When unstrained CdCO3 (R-3c) is measured, the volume is 11.39 Å³/atom (diffraction). We ran RPBE on otavite (CdCO3) (R-3c) (+1.5% biaxial strain in the (0001) plane) and found that its mean atomic volume is 12.7 Å³/atom. We ran PBEsol on tetragonal CoCuTi2 (P4/mmm) (ε_biax = +1% in the (100) plane) and found that its mean atomic volume is 13.3 Å³/atom. When rhombohedral Li2NbS6Ta (R3) is calculated with MACE-MPA-0 (machine-learned potential), the mean atomic volume is 20.0 Å³/atom. We ran PBE+D3(BJ) on hexagonal Mo2NbReS8 (P-6m2) (ε_biax = +0.8% in the (0001) plane) and found that its mean atomic volume is 17.8 Å³/atom. We ran MACE-MPA-0+D3(BJ) (machine-learned potential) on 1T-S2Sn and found that its mean atomic volume is 22.2 Å³/atom. We ran r2SCAN on tetragonal LaOPZn (P4/nmm) (ε_biax = -0.5% in the (100) plane) and found that its mean atomic volume is 18.0 Å³/atom. We ran PET-OMat-S+D3(BJ) (machine-learned potential) on trigonal GeSSe3Sn (P3m1) (ε_biax = -1.6% in the (0001) plane) and found that its mean atomic volume is 23.1 Å³/atom. When YTiAl2O6 (I-42m) is calculated with MACE-MPA-0 (machine-learned potential), the mean atomic volume is 9.8 Å³/atom.